CAM-B3LYP+SOC run on CuAlSTe (space group Cc), ε_biax = +1% in the (001) plane finished: computed energy band gap = 5.10 eV
WC run on SrNi2As2 (space group I4/mmm) finished: average DOS within approximately ±0.2 eV of the Fermi level = 0.546 states/eV per atom
GGA-PBEsol run on NaAg2Cl3 (space group I4/mmm) finished: incompressibility = 45 GPa
MACE-MPA-0 (machine-learned potential) run on PtAg3 (space group C2/m) (remark: without LO-TO splitting) finished: highest-frequency Γ mode without LO–TO splitting = 164 cm-1
GGA-PBEsol run on VAu (space group P4/nmm) (remark: without LO-TO splitting) finished: highest-frequency Γ mode without LO–TO splitting = 225 cm-1
SOGGA11 run on ScTiAg4Al2 (space group P4/mmm) finished: E_f = -0.21 eV per atom
GGA-PBEsol run on Mg2RhAu4 (space group I4/mmm) finished: incompressibility = 126 GPa
mBJ run on wurtzite InP (space group P63mc), -3% biaxial strain in the (10-10) plane finished: computed energy band gap = 1.66 eV; vs measured: InP (P63mc): band gap = 1.42 eV (nanostructure, 300 K, photoluminescence)
r²SCAN run on AuSnSb (space group P3m1), at 6 GPa (remark: without LO-TO splitting) finished: highest-frequency Γ mode without LO–TO splitting = 137 cm-1
mBEEF run on Ga2TaNbO8 (space group P2) finished: m_e* = 1.13 m₀
HSE run on Hf3ZrCN2 (space group I4mm), in the Hf3NbCN2 lattice finished: average DOS within approximately ±0.2 eV of the Fermi level = 0.383 states/eV per atom
r²SCAN run on MoWRh4Cu2 (space group Cmmm) finished: average DOS within approximately ±0.4 eV of the Fermi level = 0.507 states/eV per atom, maximum zone-centre vibrational frequency of the computational cell = 254.0 cm-1, mixing enthalpy with respect to I4/mmm WRh2Cu and I4/mmm MoRh2Cu = -0.190 meV per atom
GGA-PBEsol run on BaCaMg (space group Imma) finished: electrical resistivity at 300 K = 69.4 μΩ-cm
HSE run on Rh4Cu (space group I4/m) finished: second-order elastic constant C33 = 365.4 GPa, second-order elastic constant C44 = 157.6 GPa, maximum zone-centre vibrational frequency of the computational cell = 227.2 cm-1, ν_VRH = 0.286, longitudinal sound speed in the polycrystalline material = 5.940 km s⁻¹, transverse sound velocity v_t of the polycrystalline aggregate = 3.252 km s⁻¹
PET-OMAD-S (machine-learned potential) run on HfZr2AlC4 (space group Pmmm) finished: lowest optical phonon frequency at Γ (imaginary shown as negative) = 131.9 cm-1
r²SCAN+D3(BJ) run on TiSn2Te6 (space group P-31m) (remark: doubtful) finished: average DOS within approximately ±0.2 eV of the Fermi level = 0.775 states/eV per atom
GGA-PBEsol run on Sr5Sb2OTe (space group P4/mmm) finished: second-order elastic constant C13 = 19.82 GPa, second-order elastic constant C33 = 78.05 GPa, second-order elastic constant C44 = 18.45 GPa, ν_VRH = 0.244, longitudinal sound speed in the polycrystalline material = 3.944 km s⁻¹, transverse sound velocity v_t of the polycrystalline aggregate = 2.296 km s⁻¹
GGA-PBEsol run on InGa3PSb3 (space group P3m1), uniaxial strain ε = -1% along [0001] finished: strain energy per atom = 0.995 meV per atom, uniaxial stress σ (positive in tension) = -1.083 GPa
GGA-PBEsol run on zircon-type lutetium orthovanadate, uniaxial strain ε = -1.2% along [001] (remark: without LO-TO splitting) finished: highest-frequency Γ mode without LO–TO splitting = 911 cm-1; vs measured: unstrained LuVO4 (I41/amd): highest zone-centre phonon = 899 cm⁻¹ (Raman)
r²SCAN+D3(BJ)+SOC run on BaSrIn2Al2 (space group P4mm) finished: average DOS within approximately ±0.4 eV of the Fermi level = 0.275 states/eV per atom
GGA-PBEsol run on Ni3Ag2Bi (space group P-6m2) finished: computed energy band gap = 0.00 eV
GGA-PBEsol run on Co3NiSi8 (space group Pm-3m), ε_biax = +1.5% in the (110) plane finished: electrical resistivity at 300 K = 9.3 μΩ-cm
HSE run on alumina (space group P63/mmc), P = 8 GPa finished: computed energy band gap = 6.50 eV; vs measured: Al2O3 (α, R-3c) at ambient pressure: band gap = 8.7 eV (single crystal)
HISS+SOC run on ScAuS2 (space group P3m1) finished: computed energy band gap = 2.63 eV
GGA-PBEsol run on Hg4SSe2Te (space group Cmmm) finished: mean atomic volume = 23.2 A^3/atom
PET-MAD-S 1.6 (machine-learned potential) run on nickel monosilicide (space group Pmmn) finished: mean atomic volume = 11.3 A^3/atom; vs measured: NiSi (Pnma): volume = 12.15 Å³/atom (diffraction)
rVV10 run on Ge3S4Se2 (space group C2/m) finished: average DOS within approximately ±0.2 eV of the Fermi level = 0.131 states/eV per atom, G_VRH = 18.66 GPa, VRH-averaged elastic modulus E = 48.23 GPa, ν_VRH = 0.292
SevenNet-l3i5 (machine-learned potential) run on Ni3B (space group R-3c) finished: lowest optical phonon frequency at Γ (imaginary shown as negative) = 117.7 cm-1
GGA-PBEsol run on SrCa2SSe2 (space group Immm), ε_biax = -3.6% in the (001) plane finished: computed min. direct gap = 2.278 eV
r²SCAN+D3(BJ) run on vacancy-ordered double perovskite Rb2SnCl6 (space group Fm-3m), -1% uniaxial strain along [001] finished: lowest optical phonon frequency at Γ (imaginary shown as negative) = 32.85 cm-1, average electronic part of the relative permittivity = 2.822, static refractive index n(0) averaged over directions = 1.680, birefringence Δn (n_e − n_o) = 0.000; vs measured: unstrained Rb2SnCl6 (Fm-3m): refractive index = 1.658 (at 589 nm)
r²SCAN run on CsLiZnTe2 (space group P3m1) finished: m_e* = 0.17 m₀
r²SCAN run on SrLaAg2Ga2 (space group P-3m1), uniaxial strain ε = +1.2% along [11-20] (remark: doubtful: the k-mesh, or the interpolation on it, may be too coarse; without LO-TO splitting) finished: highest-frequency Γ mode without LO–TO splitting = 155 cm-1